Simulation summary

At the r2SCAN+rVV10 shifted to the HSE06 gap level, C<sub>6</sub>H<sub>2</sub>F<sub>4</sub> in P2<sub>1</sub>/c shows a n<sub>∞</sub> of 1.67, a high-frequency dielectric constant of 2.80, a refractive index at 589 nm of 1.71, a long-wavelength Δn of 0.382, a birefringence value (Δn) at λ = 589 nm of 0.419 and a V<sub>d</sub> of 26.
According to r2SCAN shifted to the HSE06 gap, KLiInF<sub>5</sub> in C2/c has a n<sub>∞</sub> of 1.39, a high-frequency dielectric constant of 1.95, a refractive index at 589 nm of 1.40, a long-wavelength Δn of 0.012, a birefringence value (Δn) at λ = 589 nm of 0.013 and a V<sub>d</sub> of 88.
At the r2SCAN shifted to the HSE06 gap level, Cu<sub>2</sub>UO<sub>2</sub>(AsO<sub>4</sub>)<sub>2</sub> in C2/m shows a n<sub>∞</sub> of 1.83, a high-frequency dielectric constant of 3.33, a refractive index at 589 nm of 1.86, a long-wavelength Δn of 0.090, a birefringence value (Δn) at λ = 589 nm of 0.097 and a V<sub>d</sub> of 31.
At the r2SCAN shifted to the HSE06 gap level, ZnAuF<sub>6</sub> in R-3 shows a n<sub>∞</sub> of 1.94, a high-frequency dielectric constant of 3.78, a refractive index at 589 nm of 2.15, a long-wavelength Δn of 0.140, a birefringence value (Δn) at λ = 589 nm of 0.321 and an energy at which direct absorption first reaches 1 per micrometre of 2.39 eV.
At the r2SCAN+U shifted to the HSE06 gap level, Ba2CeReO6 in C2/m shows a n<sub>∞</sub> of 2.63, a high-frequency dielectric constant of 6.93, a refractive index at 589 nm of 3.13, a long-wavelength Δn of 0.104, a birefringence value (Δn) at λ = 589 nm of 1.426 and an energy at which direct absorption first reaches 1 per micrometre of 1.50 eV.
At the r2SCAN+U shifted to the HSE06 gap level, CaZn<sub>2</sub>MnF<sub>8</sub> in I-4 shows a n<sub>∞</sub> of 1.51, a high-frequency dielectric constant of 2.28, a refractive index at 589 nm of 1.52, a long-wavelength Δn of 0.009, a birefringence value (Δn) at λ = 589 nm of 0.009 and a V<sub>d</sub> of 81.
According to r2SCAN shifted to the HSE06 gap, Rb<sub>3</sub>Ge<sub>2</sub>TaO<sub>8</sub> in P-3m1 has a n<sub>∞</sub> of 1.76, a high-frequency dielectric constant of 3.08, a refractive index at 589 nm of 1.78, a long-wavelength Δn of 0.003, a birefringence value (Δn) at λ = 589 nm of 0.004 and a V<sub>d</sub> of 41.
At the r2SCAN+rVV10 shifted to the HSE06 gap level, HfZrSe4 in C2/m shows a n<sub>∞</sub> of 3.12, a high-frequency dielectric constant of 9.72, a refractive index at 589 nm of 4.30, a long-wavelength Δn of 0.596, a birefringence value (Δn) at λ = 589 nm of 1.379 and an energy at which direct absorption first reaches 1 per micrometre of 1.88 eV.
At the r2SCAN+rVV10 shifted to the HSE06 gap level, Tl3GdI6 in C2 shows a n<sub>∞</sub> of 2.09, a high-frequency dielectric constant of 4.35, a refractive index at 589 nm of 2.17, a long-wavelength Δn of 0.079, a birefringence value (Δn) at λ = 589 nm of 0.094 and a V<sub>d</sub> of 19.
At the r2SCAN+rVV10 shifted to the HSE06 gap level, BaO in Pm-3n shows a n<sub>∞</sub> of 1.69, a high-frequency dielectric constant of 2.85, a refractive index at 589 nm of 1.73, an energy at which direct absorption first reaches 1 per micrometre of 3.26 eV, a computed absorption onset energy minus bandgap of 1.17 eV and an energy at which direct absorption first reaches 10 per micrometre of 4.37 eV. When BaO (Fm-3m) is measured, the refractive index is 1.98 (at 589 nm, made by fusion) and the electronic permittivity is 3.83.
At the r2SCAN+rVV10 shifted to the HSE06 gap level, K<sub>2</sub>AsS<sub>3</sub> in C2/m shows a n<sub>∞</sub> of 1.99, a high-frequency dielectric constant of 3.97, a refractive index at 589 nm of 2.10, a long-wavelength Δn of 0.051, a birefringence value (Δn) at λ = 589 nm of 0.047 and a V<sub>d</sub> of 10.
At the r2SCAN+U shifted to the HSE06 gap level, NiAlTeO6 in P42nm shows a n<sub>∞</sub> of 2.25, a high-frequency dielectric constant of 5.05, a refractive index at 589 nm of 2.54, a long-wavelength Δn of 0.311, a birefringence value (Δn) at λ = 589 nm of 0.375 and an energy at which direct absorption first reaches 1 per micrometre of 2.20 eV.
At the r2SCAN+rVV10 shifted to the HSE06 gap level, TlErGeBr6 in P312 shows a n<sub>∞</sub> of 2.07, a high-frequency dielectric constant of 4.29, a refractive index at 589 nm of 2.16, a long-wavelength Δn of 0.030, a birefringence value (Δn) at λ = 589 nm of 0.038 and a V<sub>d</sub> of 16.
At the r2SCAN+rVV10 shifted to the HSE06 gap level, Ba<sub>4</sub>BiTe<sub>2</sub>Cl in I4/mmm shows a n<sub>∞</sub> of 2.56, a high-frequency dielectric constant of 6.54, a refractive index at 589 nm of 2.74, a long-wavelength Δn of 0.103, a birefringence value (Δn) at λ = 589 nm of 0.188 and an energy at which direct absorption first reaches 1 per micrometre of 1.05 eV.
According to r2SCAN+rVV10 shifted to the HSE06 gap, CoSI in C2/m has a n<sub>∞</sub> of 3.25, a high-frequency dielectric constant of 10.5, a refractive index at 589 nm of 4.42, a long-wavelength Δn of 0.771, a birefringence value (Δn) at λ = 589 nm of 1.676 and an energy at which direct absorption first reaches 1 per micrometre of 1.70 eV.
According to r2SCAN+rVV10 shifted to the HSE06 gap, CsRb<sub>2</sub>Cu<sub>3</sub>As<sub>2</sub> in R-3m has a n<sub>∞</sub> of 2.60, a high-frequency dielectric constant of 6.75, a refractive index at 589 nm of 3.21, a long-wavelength Δn of 0.106, a birefringence value (Δn) at λ = 589 nm of 0.414 and an energy at which direct absorption first reaches 1 per micrometre of 2.06 eV.
According to r2SCAN+rVV10 shifted to the HSE06 gap, RbInAl<sub>2</sub>Cl<sub>8</sub> in R-3 has a n<sub>∞</sub> of 1.71, a high-frequency dielectric constant of 2.94, a refractive index at 589 nm of 1.75, a long-wavelength Δn of 0.006, a birefringence value (Δn) at λ = 589 nm of 0.006 and a V<sub>d</sub> of 32.
At the r2SCAN+U shifted to the HSE06 gap level, Mn<sub>3</sub>B<sub>7</sub>O<sub>13</sub>F in R3c shows a n<sub>∞</sub> of 1.65, a high-frequency dielectric constant of 2.72, a refractive index at 589 nm of 1.66, a long-wavelength Δn of 0.027, a birefringence value (Δn) at λ = 589 nm of 0.028 and a V<sub>d</sub> of 75.
At the r2SCAN+rVV10 shifted to the HSE06 gap level, C10H20CuN2O6 in P21/c shows a n<sub>∞</sub> of 1.53, a high-frequency dielectric constant of 2.33, a refractive index at 589 nm of 1.54, a long-wavelength Δn of 0.097, a birefringence value (Δn) at λ = 589 nm of 0.103 and a V<sub>d</sub> of 68.
According to r2SCAN shifted to the HSE06 gap, AmCm<sub>3</sub>V<sub>4</sub>O<sub>16</sub> in C222 has a n<sub>∞</sub> of 2.02, a high-frequency dielectric constant of 4.08, a refractive index at 589 nm of 2.06, a long-wavelength Δn of 0.136, a birefringence value (Δn) at λ = 589 nm of 0.145 and a V<sub>d</sub> of 32.
At the r2SCAN shifted to the HSE06 gap level, SrIn2SnO6 in R3 shows a n<sub>∞</sub> of 1.95, a high-frequency dielectric constant of 3.81, a refractive index at 589 nm of 2.00, a long-wavelength Δn of 0.034, a birefringence value (Δn) at λ = 589 nm of 0.034 and a V<sub>d</sub> of 24.
According to r2SCAN+rVV10 shifted to the HSE06 gap, Cs<sub>2</sub>SiSeS<sub>2</sub> in C2/m has a n<sub>∞</sub> of 1.94, a high-frequency dielectric constant of 3.75, a refractive index at 589 nm of 2.00, a long-wavelength Δn of 0.117, a birefringence value (Δn) at λ = 589 nm of 0.142 and a V<sub>d</sub> of 22.
According to r2SCAN shifted to the HSE06 gap, orthorhombic LiO<sub>2</sub> has a n<sub>∞</sub> of 1.82, a high-frequency dielectric constant of 3.32, a refractive index at 589 nm of 2.01, a long-wavelength Δn of 0.261, a birefringence value (Δn) at λ = 589 nm of 0.365 and an energy at which direct absorption first reaches 1 per micrometre of 2.47 eV.
According to r2SCAN+U shifted to the HSE06 gap, Mn<sub>6</sub>OF<sub>11</sub> in Cm has a n<sub>∞</sub> of 1.67, a high-frequency dielectric constant of 2.80, a refractive index at 589 nm of 1.69, a long-wavelength Δn of 0.227, a birefringence value (Δn) at λ = 589 nm of 0.527 and an energy at which direct absorption first reaches 1 per micrometre of 1.99 eV.